{"formula": "NiFe3B4", "sg": "Pmn2_1, no. 31", "case": "+2.25% biaxial strain in (100), no Poisson relaxation", "xc": "SevenNet-0 (machine-learned potential)", "E(ε) − E(0) [meV per atom]": 11.36, "average in-plane normal stress (+ tensile, − compressive) [GPa]": 9.602}
{"formula": "TiSc4N4P", "sg": "Cm, no. 8", "case": "(100) plane strained biaxially by -4.5%", "xc": "MACE-MPA-0 (machine-learned potential)", "volume [Å³/atom]": 11.9}
{"formula": "GeSi3O8", "sg": "R3m, no. 160", "xc": "HSE06", "theoretical direct gap E_g,dir [eV]": 6.592}
{"formula": "B3N2Sb", "sg": "P3m1, no. 156", "xc": "PBEsol", "DOS near E_F (about ±0.2 eV) [states/eV per atom]": 0.169}
{"formula": "Cd3Mg3SeTe5", "sg": "P3m1, no. 156", "xc": "PET-MAD-S 1.6 (machine-learned potential)", "formation enthalpy [eV/atom]": -0.86}
{"formula": "C15 NbCo2", "sg": "Fd-3m", "case": "-1.5% biaxial strain in the (110) plane", "xc": "PBE", "DOS near E_F (about ±0.2 eV) [states/eV per atom]": 1.593, "E(ε) − E(0) [meV per atom]": 8.338, "average in-plane normal stress (+ tensile, − compressive) [GPa]": -6.939}
{"formula": "NaLiNb2O6", "sg": "R3", "case": "-0.8% uniaxial strain along [0001]", "xc": "GLLB-SC", "harmonic mean of the directional hole effective masses [m_e]": 3.542}
{"formula": "platinum disulphide", "sg": "Pnnm, no. 58", "xc": "LAK", "DOS near E_F (about ±0.2 eV) [states/eV per atom]": 0.281}
{"formula": "Zr3Ge3N8", "sg": "R3, no. 146", "xc": "PBE", "formation enthalpy [eV/atom]": -0.56}
{"formula": "NiCoMn2", "sg": "Pmmm, no. 47", "case": "+2.4% biaxial strain in (010), no Poisson relaxation", "xc": "PBE", "remark": "doubtful", "magnetic moment [Bohr magnetons per atom]": 0.22}
{"formula": "GaPb2SbO6", "sg": "P4/mmm, no. 123", "xc": "PBEsol", "unit-cell edge length a [Å]": 3.956, "length of lattice vector c [Å]": 8.005, "ρ [g/cm^3]": 9.303, "mean NN distance [Å]": 2.109}
{"formula": "LiAgO", "sg": "P-42m", "xc": "SevenNet-0 (machine-learned potential)", "softest optical mode frequency at q = 0 (negative if unstable) [cm⁻¹]": 28.27}
{"formula": "AgLi2Sb", "sg": "Cmcm, no. 63", "case": "(001) plane strained biaxially by +2.4%", "xc": "r²SCAN", "volume [Å³/atom]": 21.5, "expt.": "unstrained AgLi2Sb (F-43m): volume = 17.83 Å³/atom (diffraction)"}
{"formula": "Y3Sc2InN6", "sg": "Cm", "xc": "PBEsol", "volume [Å³/atom]": 13.0}
{"formula": "h-BN", "sg": "P63/mmc", "case": "+3% biaxial strain in the (0001) plane, other dimensions held", "xc": "r²SCAN", "theoretical direct gap E_g,dir [eV]": 3.894, "expt.": "BN (hexagonal (layered), P63/mmc): smallest direct gap = 6.42 eV (film, 300 K, photocurrent excitation spectroscopy)"}
{"formula": "AlB2-type yttrium diboride", "xc": "LAK", "volume [Å³/atom]": 12.3, "expt.": "volume = 12.12 Å³/atom (diffraction)"}
{"formula": "Mg3FeSi2O8", "sg": "Pmc21", "case": "+2% biaxial strain in the (001) plane, other dimensions held", "xc": "MACE-MPA-0 (machine-learned potential)", "E(ε) − E(0) [meV per atom]": 8.225, "average in-plane normal stress (+ tensile, − compressive) [GPa]": 5.754}
{"formula": "Al2Ga2Sr", "sg": "C2/m, no. 12", "xc": "PBEsol", "formation enthalpy [eV/atom]": -0.33}
{"formula": "TiZrHf2O8", "sg": "Pm, no. 6", "case": "uniaxial [010] strain of -1.6%", "xc": "PBEsol", "unit-cell edge length a [Å]": 5.329, "cell parameter along the b axis [Å]": 3.338, "length of lattice vector c [Å]": 7.634, "ρ [g/cm^3]": 7.891, "mean NN distance [Å]": 2.022, "shortest center-to-vertex distance in the Ti coordination polyhedron [Å]": 1.945}
{"formula": "PtTi3", "sg": "Pm-3n, no. 223", "case": "uniaxial [111] strain of +3%", "xc": "PBE", "theoretical E_g [eV]": 0.00, "expt.": "unstrained PtTi3 (Pm-3n): band gap = 0 eV (a metal, no gap)"}
{"formula": "Co3NiSi8", "sg": "Cmmm", "case": "+2% uniaxial strain along [010]", "xc": "GFN1-xTB (tight binding)", "volume [Å³/atom]": 13.9}
{"formula": "Pb2Mo", "sg": "P6_422, no. 181", "case": "uniaxial [1-100] strain of -2.25%", "xc": "LDA", "E(ε) − E(0) [meV per atom]": 4.257, "tension-positive uniaxial stress [GPa]": -3.051}
{"formula": "alpha-LiAlO2", "sg": "R-3m", "case": "-1.5% uniaxial strain along [0001]", "xc": "RPBE", "E(ε) − E(0) [meV per atom]": 1.462, "tension-positive uniaxial stress [GPa]": -3.692}
{"formula": "Ga4CaBaO8", "sg": "Imm2, no. 44", "case": "(001) plane strained biaxially by +1%", "xc": "PET-OMAD-S (machine-learned potential)", "E(ε) − E(0) [meV per atom]": 1.347, "average in-plane normal stress (+ tensile, − compressive) [GPa]": 1.501}
{"formula": "simple cubic elemental antimony", "case": "pressurized to 2 GPa", "xc": "PBE", "avg. Fermi velocity v_F [10⁵ m/s]": 16.20}
{"formula": "AlSi2O6", "sg": "C222, no. 21", "case": "(001) plane strained biaxially by -1%", "xc": "PBEsol", "DOS near E_F (about ±0.2 eV) [states/eV per atom]": 0.688, "E(ε) − E(0) [meV per atom]": 0.967, "average in-plane normal stress (+ tensile, − compressive) [GPa]": -0.797}
{"formula": "NbFePb2O6", "sg": "P4/mmm, no. 123", "case": "under +1.5% shear between [001] and [100]", "xc": "PBEsol", "magnetic moment [Bohr magnetons per atom]": 0.33}
{"formula": "TiS3", "sg": "P21/m", "case": "+1.5% biaxial strain in the (001) plane, other dimensions held", "xc": "PBE+D3(BJ)", "electron effective mass [m_e]": 0.89}
{"formula": "Zn3Hg2CdO6", "sg": "Cm, no. 8", "case": "(100) plane strained biaxially by -3%", "xc": "PET-OMat-S (machine-learned potential)", "volume [Å³/atom]": 14.4}
{"formula": "AlGa3InP5", "sg": "Imm2, no. 44", "xc": "SevenNet-0 (machine-learned potential)", "volume [Å³/atom]": 21.8}
{"formula": "WZrLi2O6", "sg": "P4/m, no. 83", "xc": "PBEsol", "softest optical mode frequency at q = 0 (negative if unstable) [cm⁻¹]": -258.5, "ε_∞ (isotropic average)": 5.667}
{"formula": "MgKCsSe2", "sg": "P-4m2, no. 115", "xc": "GW (G0W0 from PBE)", "theoretical E_g [eV]": 2.93}